According to PET-MAD-S 1.6 (machine-learned potential), K2SnAs2 (Ibam) has an average volume per atom of 34 Å3/atom.
At the DFT-PBEsol level, V$_{15}$Fe (Cmmm, orthorhombic) (P = 4 GPa) shows an average volume per atom of 12 Å3/atom.
According to DFT-r2SCAN, Mn$_{3}$GeSn$_{2}$ (P6/mmm, hexagonal) (AFM, alternating (0001) planes) has an average volume per atom of 18 Å3/atom.
According to DFT-PBEsol, Hf$_{3}$TiO$_{8}$ (R$\bar{3}$m, rhombohedral) (P = 4 GPa) has an average volume per atom of 10 Å3/atom.
At the revTPSS level, Cu$_{2}$GaAlO$_{4}$ (P$\bar{3}$m1, trigonal) ((0001)-plane biaxial strain: -0.8%) shows an average volume per atom of 10 Å3/atom.
At the DFT-PBEsol level, SbGa$_{3}$N$_{4}$ (Cm, monoclinic) shows an average volume per atom of 15 Å3/atom.
According to DFT-r2SCAN, alpha-NiS (P6$_{3}$/mmc, hexagonal) has an average volume per atom of 13 Å3/atom. When it is measured, the volume is 13.71 Å³/atom (300 K, diffraction).
According to DFT-r2SCAN, Sr$_{5}$N$_{2}$Se$_{2}$ (C2/m, monoclinic) ((001)-plane biaxial strain: -1.5%) has an average volume per atom of 26 Å3/atom.